Calculations on hexagonal AsI2RbSr2 (space group P-6m2) with PET-MAD-S 1.6 (machine-learned potential) yield a bulk modulus of 22 GPa. With PET-OMat-S (machine-learned potential), we obtain for orthorhombic ordered Si0.5Ge0.5 (space group Pmma) a bulk modulus of 72 GPa. With LDA, we obtain for orthorhombic AgAs2 (silver arsenide) (space group Pnnm) (remark: doubtful: it relaxed to a cell whose proportions differ from the given one's by over 8%) a bulk modulus of 67 GPa. Calculations on rock-salt NaBr (space group Fm-3m) with MACE-MPA-0 (machine-learned potential) yield a bulk modulus of 19 GPa. Measurements on it find a bulk modulus of 19.9 GPa (NaCl structure, 298 K, adiabatic). Calculations on V (space group Im-3m) with MEAM (force field) yield a bulk modulus of 159 GPa. Experimentally, V (Im-3m) has a bulk modulus of 161.9 GPa (bcc). Calculations on orthorhombic AlBiGaN (space group Pmm2) with PBEsol yield a bulk modulus of 72 GPa. Calculations on cubic Hf-Cu-Al compound HfCuAl (space group F-43m) with PET-OMat-S (machine-learned potential) yield a bulk modulus of 112 GPa. With MACE-MPA-0 (machine-learned potential), we obtain for monoclinic As2O7Sn2 (space group P2_1/c) a bulk modulus of 19 GPa. With SevenNet-0 (machine-learned potential), we obtain for CoSe (space group Fm-3m) (at 3 GPa) a bulk modulus of 82 GPa. With PET-OMat-S (machine-learned potential), we obtain for CoAgSn2 (space group Pmn21) a bulk modulus of 64 GPa. Calculations on BiRuO3 (space group R3m) with MACE-MPA-0 (machine-learned potential) yield a bulk modulus of 117 GPa. With PET-OMAD-S+D3(BJ) (machine-learned potential), we obtain for In3GaSe4 (space group P3m1) a bulk modulus of 36 GPa. With MACE-MPA-0 (machine-learned potential), we obtain for tetragonal SrAl2PbO6 (strontium aluminum lead oxide) (space group P4/mmm) a bulk modulus of 129 GPa. Calculations on monoclinic ordered AlP0.5As0.5 (space group Cm) with GFN1-xTB (tight binding) yield a bulk modulus of 69 GPa. With PBE, we obtain for InGaAsSb (space group P3m1) (on the lattice of InAlAsSb) a bulk modulus of 46 GPa. Calculations on monoclinic Zn-Ag compound Zn3Ag5 (space group Pm) with SevenNet-0 (machine-learned potential) yield a bulk modulus of 83 GPa. Calculations on rhombohedral AgAsBiI (space group R3m) with PBE+D3(BJ) yield a bulk modulus of 46 GPa. Calculations on monoclinic CN2Ta2Ti (space group Pm) with MACE-MPA-0 (machine-learned potential) yield a bulk modulus of 244 GPa. Calculations on orthorhombic Au-Ag-Cu-Sn compound Au3AgCu4Sn4 (space group Amm2) with SevenNet-l3i5 (machine-learned potential) yield a bulk modulus of 87 GPa. With PBE, we obtain for orthorhombic AlGa3P2Sb2 (space group Amm2) a bulk modulus of 59 GPa. With PET-OMat-S (machine-learned potential), we obtain for tetragonal Ba2BiVO6 (barium bismuth vanadium oxide) (space group I4/m) a bulk modulus of 125 GPa. With PBE, we obtain for zinc-blende gallium antimonide (space group F-43m) a bulk modulus of 46 GPa. Experimentally, it has a bulk modulus of 56 GPa (zincblende). With SevenNet-0 (machine-learned potential), we obtain for monoclinic ordered Cd0.875Hg0.125Se (space group Cm) a bulk modulus of 44 GPa. With PET-OMat-S (machine-learned potential), we obtain for indite (iron indium sulfide) a bulk modulus of 69 GPa. With EAM (force field), we obtain for cubic Fe-Co-Pt compound Fe4Co3Pt (space group Im-3m) a bulk modulus of 219 GPa. Calculations on NaLi6BiO6 (space group R-3m) with PBE yield a bulk modulus of 82 GPa. With RPBE, we obtain for rock-salt aluminum arsenide a bulk modulus of 78 GPa. Experimentally, AlAs (zincblende, F-43m) has a bulk modulus of 74 GPa. Calculations on fcc scandium with PBEsol yield a bulk modulus of 54 GPa. Experiment gives Sc (P63/mmc) a bulk modulus of 56.6 GPa (CRC Handbook value). With rVV10, we obtain for trigonal ReSeTe (space group P-3m1) a bulk modulus of 39 GPa. With MACE-MPA-0 (machine-learned potential), we obtain for trigonal In2OSiTi4 (space group P-3m1) a bulk modulus of 111 GPa. Calculations on monoclinic Al4As2PSb (space group Cm) with PET-OMAD-S (machine-learned potential) yield a bulk modulus of 65 GPa. With GFN1-xTB (tight binding), we obtain for monoclinic AsGa3InN3 (space group Cm) a bulk modulus of 79 GPa.